According to DFT (PBE), InAl2Sb3 (space group P3m1, #156) has an average electron effective mass of 0.04 m0.
At the DFT (PBEsol) level, ordered CdSe0.5Te0.5 (space group Cm, #8) (-1% biaxial strain in the (001) plane) shows a calculated band gap of 0.29 eV.
As measured, RbCl (Fm-3m) has a highest zone-centre phonon of 118 cm⁻¹ (film, far-infrared transmission). According to PET-OMat-S (machine-learned potential), rock-salt RbCl (at 1 GPa) (remark: without LO-TO splitting) has an ω_max(Γ) of 118 1/cm.
According to DFT (PBE), an isolated sheet of SnMoSe4 has an average nearest-neighbor distance of 2.592 Å, a vertical distance between the top and bottom atoms of 3.356 Å, a length of lattice vector a of 3.443 Å, a unit-cell parameter b of 6.675 Å and an avg. NN distance at the Sn site (6 neighbors) of 2.832 Å.
At the PBE0@PBE level, CdHgZn2S4 (space group Cm) (-2.4% biaxial strain in the (010) plane) shows a calculated band gap of 2.62 eV.
Experimentally, NiSi (Pnma) at ambient pressure has a volume of 12.10 Å³/atom (diffraction). At the r2SCAN meta-GGA level, MnP-type NiSi (space group Pnma, #62) (at 2 GPa) shows a mean atomic volume of 11.8 A^3/atom.
When LaCo2P2 (I4/mmm) is measured, the ordered moment is 0.4 μB (tetragonal, for Co). At the DFT (PBE) level, ThCr2Si2-type LaCo2P2 (space group I4/mmm, #139) shows a DOS near E_F (about ±0.2 eV) of 0.708 states/eV per atom, a spin polarization P close to the Fermi level of 35.08 %, a largest on-site spin moment of 0.448 Bohr magnetons, an unscreened plasma energy averaged over polarisation directions of 3.860 eV, an ω_p (basal plane) of 3.841 eV and a Drude ħω_p (c-axis component) of 3.897 eV.
According to DFT (PBE), Co4InBi (space group P-6m2) has a density of 10.48 g cm⁻³, an average nearest-neighbor distance of 2.500 Å, a length of lattice vector a of 4.397 Å, a lattice parameter c of 5.296 Å and an avg. NN distance at the In site (11 neighbors) of 2.708 Å.
According to DFT (PBEsol), MgSe2O5 (space group C2/c, #15) has a min. optical phonon freq. at Γ (imag. as negative) of 66.65 1/cm.
According to MACE-MPA-0 (machine-learned potential), ordered In0.75Ga0.25P (space group R3m, #160) (+1.5% uniaxial strain along [0001]) has an energy relative to the unstrained structure of 1.831 meV per atom and a σ_uniaxial (tensile > 0) of 1.548 GPa.
At the DFT (PBE) level, RbNbF3 (space group Pm-3m, #221) (at 4 GPa) shows a length of lattice vector a of 4.293 Å, a density of 4.938 g cm⁻³, an average nearest-neighbor distance of 2.325 Å, a minimum first-shell distance around F of 2.147 Å, a maximum distance from F to its first-shell neighbors of 2.147 Å and a (V − V_0)/V_0 of -4.959 %.
According to DFT (PBEsol), Mo6PbS8 (space group R-3, #148) (+3% biaxial strain in the (0001) plane, other dimensions held) has an energy relative to the unstrained structure of 14.29 meV per atom and a mean in-plane stress σ_∥ (positive = tensile) of 3.837 GPa.
According to PET-OMat-S (machine-learned potential), Ta2WRu (space group P4/mmm, #123) (+3% uniaxial strain along [110]) has a min. optical phonon freq. at Γ (imag. as negative) of 93.14 1/cm.
According to r2SCAN meta-GGA, Cd7Si (space group P4/mmm) has a DOS near E_F (about ±0.2 eV) of 0.333 states/eV per atom.
According to DFT (PBEsol), MnFe2CoNi8 (space group P4/mmm, #123) (remark: doubtful: it includes the strain energy of another functional's geometry) has a formation energy per atom of -0.05 eV atom⁻¹.
According to DFT (PBE), LiBaLaTeO6 (space group F-43m, #216) has a density of 6.414 g cm⁻³, an average nearest-neighbor distance of 2.139 Å, a length of lattice vector a of 8.066 Å and an avg. NN distance at the La site (12 neighbors) of 2.853 Å.